Formula	Symmetry	System	Functional	Remark	Result	lab value
LiHS	Ama2	-	HSE	-	calculated band gap 4.67 eV	-
As$_2$Bi$_2$HgZn	#6	-	GGA-PBEsol	-	lowest optical phonon at the zone centre (negative if imaginary) 23.98 cm⁻¹	-
O$_6$OsRb$_2$Sr	#225	-	HSE	-	volume 16.2 Å³/atom	-
HSY	#194	+2% biaxial strain in the (11-20) plane, other dimensions held	PET-OMat-S (machine-learned potential)	without LO-TO splitting	highest zone-center phonon 1121 cm-1	-
FeLa$_3$Sb	#99	-	HSEsol	-	volume 27.7 Å³/atom	-
MgSbSr	#139	at 2 GPa	HSE	-	calculated band gap 0.00 eV	-
SiS2	P6322	-	r²SCAN	-	volume 28.1 Å³/atom	SiS2 (I-42d): volume 21.34 Å³/atom (diffraction)
AuCaRuSi$_2$	#119	-	HISS	without LO-TO splitting	highest zone-center phonon 472 cm-1	-
Ag$_2$Li$_2$S$_4$Ti	#121	-	rev-vdW-DF2	doubtful	electron effective mass 0.72 m_e	-
HgMgSe$_4$Zn$_2$	#121	-	SevenNet-0 (machine-learned potential)	-	formation energy -0.71 eV/atom	-
InO$_6$Sr$_2$Ta	#12	-	OFR2	-	volume 13.4 Å³/atom	volume 13.61 Å³/atom (diffraction)
As$_6$Ga$_5$In	#156	-	r²SCAN	-	lowest optical phonon at the zone centre (negative if imaginary) 35.51 cm⁻¹	-
tetragonal O$_3$SnSr	-	-	r²SCAN	-	static dielectric constant 17.6	O3SnSr (perovskite, Pnma): static permittivity 18 (ceramic, 293 K, at 1 MHz)
Ag$_2$GeHgS$_2$Te$_2$	#5	-	optPBE-vdW	doubtful: the gap is so narrow that the bands may be crossed or inverted	calculated smallest direct gap 0.124 eV	-
HfCo2Ga	Fm-3m	-	TPSS	-	magnetic moment 0.25 μB/atom	saturation moment per atom 0.15 μB
Al$_2$CoCu$_3$	#65	-	GGA-PBEsol	-	elastic Debye temperature 427.5 K	-
HfRu2Ti	P4/mmm	on the lattice of HfRu2In	r²SCAN	-	resistivity at 300 K 7.6 μΩ cm	-
CdS$_4$Zn$_3$	#38	-	GW (G0W0 from r2SCAN)	-	calculated smallest direct gap 3.186 eV	Cd0.25Zn0.75S (alloy, P63mc): band gap 3.2 eV (film, optical absorption)
In$_3$NP$_2$Sc$_6$	#12	-	PET-OMat-S (machine-learned potential)	-	bulk modulus 71 GPa	-
Ca$_6$S$_5$Se	#12	-3% uniaxial strain along [100]	LAK	-	calculated band gap 2.84 eV	-
S$_2$TeY$_3$	#164	-	optB88-vdW	doubtful: it includes the strain energy of another functional's geometry	formation energy -2.06 eV/atom	-
LaNiRhY	#38	-	GGA-PBEsol	-	Poisson's ratio (Hill average) 0.383; longitudinal speed of sound in a polycrystal 3.779 km/s; transverse speed of sound in a polycrystal 1.645 km/s; elastic Debye temperature 200.5 K	-
body-centered tetragonal In	-	+1.6% uniaxial strain along [110]	r²SCAN	-	density of states within about 0.2 eV of the Fermi level 0.404 states/eV per atom; mean Fermi velocity 16.49 10⁵ m/s; Drude plasma energy (mean over directions) 10.53 eV; resistivity times mean free path, ρλ (mean over directions) 7.590 10⁻¹⁶ Ω m²; energy relative to the unstrained cell 1.117 meV/atom; uniaxial stress, positive in tension 0.688 GPa	unstrained In (I4/mmm): plasma energy 10.9 eV (unrestricted Drude plus two-Lorentz fit)
Ag$_3$Au	#139	-3% biaxial strain in the (001) plane, other dimensions held	r²SCAN	without LO-TO splitting	highest zone-center phonon 183 cm-1	-
Ge$_3$Te$_4$	#166	-	r2SCAN+SOC	-	calculated band gap 0.00 eV	-
Mg$_3$N$_3$W	#63	-	OFR2	-	density of states within about 0.4 eV of the Fermi level 0.081 states/eV per atom	-
NaKSeO4	I-4	-	GGA-PBEsol	-	elastic constant C33 24.47 GPa; elastic constant C44 4.51 GPa; Poisson's ratio (Hill average) 0.392; longitudinal speed of sound in a polycrystal 3.629 km/s; transverse speed of sound in a polycrystal 1.532 km/s; elastic Debye temperature 188.2 K	-
scheelite LuNbO$_4$	#88	-	GGA-PBEsol	-	volume 11.7 Å³/atom	-
TiS	P63/mmc	-2.4% uniaxial strain along [1-100]	HSE	-	lowest optical phonon at the zone centre (negative if imaginary) 255.4 cm⁻¹	-
MgCu4Zn2Ga	P4/mmm	-	HSE	-	density of states within about 0.2 eV of the Fermi level 0.198 states/eV per atom	-
N$_5$RuTa$_3$V	#156	-	MACE-MPA-0 (machine-learned potential)	-	lowest optical phonon at the zone centre (negative if imaginary) -26.42 cm⁻¹	-
AgAu$_2$Cu$_2$	#12	-	r2SCAN+SOC	-	formation energy -0.02 eV/atom	-